First-principles data

compound  space group  system  experiment  theory  remark  volume [Å³ per atom]
double perovskite Ba2ScNbO6  -  -  -  PBEsol  -  14
Pd5In  Cmmm, no. 65  -  -  PET-OMAD-S (machine-learned potential)  -  15
LaAu  Pnma, no. 62  -  -  optB88-vdW  -  27
Sc3IrRhPb  I4/mmm, no. 139  I4/mmm order with 80% unlike pairs  -  PET-OMat-S (machine-learned potential)  -  20
PuPd2Si2  I4/mmm, no. 139  -  -  PBEsol  -  17
C2H6N10S2  P-1, no. 2  -  -  HSE06+D3  -  11
In6PBi2Sb3  Cm, no. 8  -  -  r²SCAN  -  35
Hg2SnGeP4  I-4, no. 82  -  -  PBEsol  -  24
Ta4Rh  I4/m, no. 87  +3% biaxial strain in the (001) plane  -  PET-MAD-S 1.6 (machine-learned potential)  -  17
Mn5In2Al  I4/mmm, no. 139  -  -  r²SCAN  doubtful: it relaxed to a cell whose proportions differ from the given one's by over 8%  17
MnB2  Pmmn, no. 59  -  MnB2 (P6/mmm): volume = 7.93 Å³/atom (diffraction)  optPBE-vdW  -  8
MgGaF5  C2/c, no. 15  -3.6% biaxial strain in the (100) plane  -  MACE-MPA-0 (machine-learned potential)  -  12
Zr2As2Te  Immm, no. 71  -  -  PET-OMat-S (machine-learned potential)  -  26
Zr6PdSe2  P-62m, no. 189  at 5 GPa  -  PBEsol  -  19
NaAl2TaO6  R-3  -  -  r²SCAN  -  11
W4SO7  R3, no. 146  -  -  r²SCAN  -  11
TiPt8  I4/mmm, no. 139  -0.5% uniaxial strain along [001]  unstrained TiPt8 (I4/mmm): volume = 14.96 Å³/atom (diffraction)  PBEsol  -  15
PbCd3S3Se  R3m, no. 160  at 2 GPa  -  HSE06  -  28
Mo4Te7Se  Cm, no. 8  -  -  rev-vdW-DF2  -  25
CuBSSe  Cc, no. 9  -0.8% biaxial strain in the (100) plane  -  r²SCAN  -  15
Ba2Cu2AsSbF2  P4mm, no. 99  -  -  PET-MAD-S 1.6 (machine-learned potential)  doubtful: it relaxed to a cell whose proportions differ from the given one's by over 8%  22
MgCd2Zn4Te7  R3m, no. 160  +1.5% biaxial strain in the (0001) plane  -  r²SCAN  -  32
CaYSeS  R3m, no. 160  -  -  r²SCAN  -  23
Ti2CdI4  C2/m, no. 12  -  -  r²SCAN  -  36
C5H9I4Hg2NO2  P1, no. 1  -  -  SevenNet-0+D3(BJ) (machine-learned potential)  -  17
C4H12Ag2N4O8Pt  P2_1/c, no. 14  at 2 GPa  C4H12Ag2N4O8Pt (P21/c) at ambient pressure: volume = 10.39 Å³/atom (120 K, diffraction)  HSE06+D3  -  10
MnTe2  R-3m, no. 166  -  MnTe2 (Pa-3): volume = 27.89 Å³/atom (diffraction)  r2SCAN+rVV10  -  27
AgGa2PSe2  I-4m2, no. 119  -  -  PET-OMAD-S (machine-learned potential)  -  23
BaAl2Ga2O7  P63/m  at 4.5 GPa  -  r²SCAN  -  12
InTaNi2  P4/mmm, no. 123  -  -  AM05  -  15
Mg2CdSnSe4  Fmmm, no. 69  -  -  SevenNet-l3i5 (machine-learned potential)  -  23
TaTiSi4  P2/c, no. 13  -0.75% biaxial strain in the (100) plane  -  PBEsol  -  14